Computed values

At the DFT (LDA) level, AgInTe2 in I-42d shows a volume per atom of 31.6 Å3/atom. Experiment gives it a volume of 33.02 Å³/atom (diffraction).

At the DFT (LDA) level, Al3Zn2Y in P6/mmm, No. 191 shows a volume per atom of 17.1 Å3/atom.

According to r2SCAN+rVV10, NiPt7 in Fm-3m, No. 225 (-1% (001) biaxial strain) has a volume per atom of 14.6 Å3/atom.

At the hybrid DFT (HSE06) level, AlBiO3 in Cm, No. 8 shows a volume per atom of 12.0 Å3/atom.

At the PET-OMat-S (machine-learned potential) level, InPt2F8 in C2/m, No. 12 shows a volume per atom of 16.3 Å3/atom.

According to r2SCAN+rVV10, CoTeI in Pmmn, No. 59 (under 3 GPa) has a volume per atom of 24.0 Å3/atom.

According to DFT-PBEsol, Al4Ga2P3As3 in P-4m2, No. 115 has a volume per atom of 21.5 Å3/atom.

At the WC level, ZnHfN2 in I-42d shows a volume per atom of 13.3 Å3/atom.